Computed values

Compound  Symmetry  measured  Functional  Remark  Result
Ni2La2O5  Pbam  -  r²SCAN+U  -  maximum local magnetic moment 1.57 μB; Js 0.00 T; energy change from FM to the most stable non-FM ordering -89 meV per magnetic atom
ReNiBiO6  P21  -  r²SCAN+U  -  maximum local magnetic moment 1.67 μB; Js 0.00 T; energy change from FM to the most stable non-FM ordering -9 meV per magnetic atom
EuCa2N2  P-3m1  -  DFT (r2SCAN)  the magnetic order is undecided  maximum local magnetic moment 6.75 μB; Js 0.91 T; absolute spin polarisation at the Fermi level 100 %; energy change from FM to the most stable non-FM ordering 3 meV per magnetic atom
EuSrP2O6  P3m1  -  DFT (r2SCAN)  the magnetic order is undecided  maximum local magnetic moment 6.82 μB; Js 0.58 T; energy change from FM to the most stable non-FM ordering 0.0 meV per magnetic atom
Mn3ScB2  P6/mmm  -  DFT (r2SCAN)  -  maximum local magnetic moment 2.16 μB; Js 1.05 T; absolute spin polarisation at the Fermi level 3 %; energy change from FM to the most stable non-FM ordering 51 meV per magnetic atom
PdMnAgF5  Pm  -  r²SCAN+U  -  maximum local magnetic moment 4.20 μB; Js 0.00 T; energy change from FM to the most stable non-FM ordering -103 meV per magnetic atom
TiCrSbO6  P42nm  -  DFT (r2SCAN)  -  maximum local magnetic moment 2.40 μB; Js 0.00 T; energy change from FM to the most stable non-FM ordering -5 meV per magnetic atom
VIBr  Pna21  -  DFT (r2SCAN)  -  maximum local magnetic moment 2.60 μB; Js 0.41 T; energy change from FM to the most stable non-FM ordering 5.9 meV per magnetic atom
brownmillerite-type Co2Sr2O5  Ima2  ordered moment 3.12 μB (for Co, give or take 0.13, the larger of two, on the octahedral site, at 10 K, by neutron diffraction, on a powder)  DFT (r2SCAN)  the magnetic order is undecided  maximum local magnetic moment 2.67 μB; Js 0.09 T; absolute spin polarisation at the Fermi level 56 %; energy change from FM to the most stable non-FM ordering -71 meV per magnetic atom
Co2H  Pnnm  -  DFT (PBE)  -  maximum local magnetic moment 1.46 μB; Js 1.46 T; absolute spin polarisation at the Fermi level 57 %; energy change from FM to the most stable non-FM ordering 123 meV per magnetic atom
MnNiO2  R-3m  -  r²SCAN+U  -  maximum local magnetic moment 4.20 μB; Js 0.00 T; energy change from FM to the most stable non-FM ordering -93 meV per magnetic atom
AuKP  P63/mmc  -  DFT (r2SCAN)  -  maximum local magnetic moment 0.10 μB; Js 0.04 T; absolute spin polarisation at the Fermi level 43 %; energy change from FM to the most stable non-FM ordering 1 meV per magnetic atom
Ba4Fe3CrO8  P-4  -  DFT (r2SCAN)  -  maximum local magnetic moment 3.19 μB; Js 0.00 T; energy change from FM to the most stable non-FM ordering -99 meV per magnetic atom
Co3H2  I4/mmm  -  DFT (PBE)  -  maximum local magnetic moment 1.89 μB; Js 0.00 T; absolute spin polarisation at the Fermi level 0.0 %; energy change from FM to the most stable non-FM ordering -2 meV per magnetic atom
NiLa3O6  P2/m  -  r²SCAN+U  the magnetic order is undecided  maximum local magnetic moment 0.92 μB; Js 0.08 T; energy change from FM to the most stable non-FM ordering 0.0 meV per magnetic atom
Pd2CoF6  P42/mnm  -  r²SCAN+U  -  maximum local magnetic moment 2.61 μB; Js 0.00 T; energy change from FM to the most stable non-FM ordering -55.7 meV per magnetic atom
NbNi3Li4O8  R-3m  -  DFT (r2SCAN)  the magnetic order is undecided  maximum local magnetic moment 1.39 μB; Js 0.41 T; absolute spin polarisation at the Fermi level 100 %; energy change from FM to the most stable non-FM ordering 0.0 meV per magnetic atom
Pd2Rb5Cl9  C2/m  -  r²SCAN+rVV10  -  maximum local magnetic moment 0.91 μB; Js 0.00 T; energy change from FM to the most stable non-FM ordering -106 meV per magnetic atom
MnTeO2F4  P-1  -  r²SCAN+U  -  maximum local magnetic moment 4.11 μB; Js 0.00 T; energy change from FM to the most stable non-FM ordering -15 meV per magnetic atom
MnNi2Be2  I4mm  -  DFT (r2SCAN)  -  maximum local magnetic moment 3.42 μB; Js 0.00 T; absolute spin polarisation at the Fermi level 0.0 %; energy change from FM to the most stable non-FM ordering -101.2 meV per magnetic atom
MnLi2Te2  P-42m  -  DFT (r2SCAN)  -  maximum local magnetic moment 4.33 μB; Js 0.00 T; energy change from FM to the most stable non-FM ordering -79.5 meV per magnetic atom
V5K3O10  P1  -  DFT (PBE)  -  maximum local magnetic moment 1.04 μB; Js 0.10 T; absolute spin polarisation at the Fermi level 100 %
CsRu(PO4)2  P-3m1  -  DFT (r2SCAN)  -  maximum local magnetic moment 1.39 μB; Js 0.00 T; energy change from FM to the most stable non-FM ordering -139.1 meV per magnetic atom
Ga2Gd  P6/mmm  -  DFT (PBE)  -  maximum local magnetic moment 7.04 μB; Js 0.00 T; absolute spin polarisation at the Fermi level 0.0 %; energy change from FM to the most stable non-FM ordering -4 meV per magnetic atom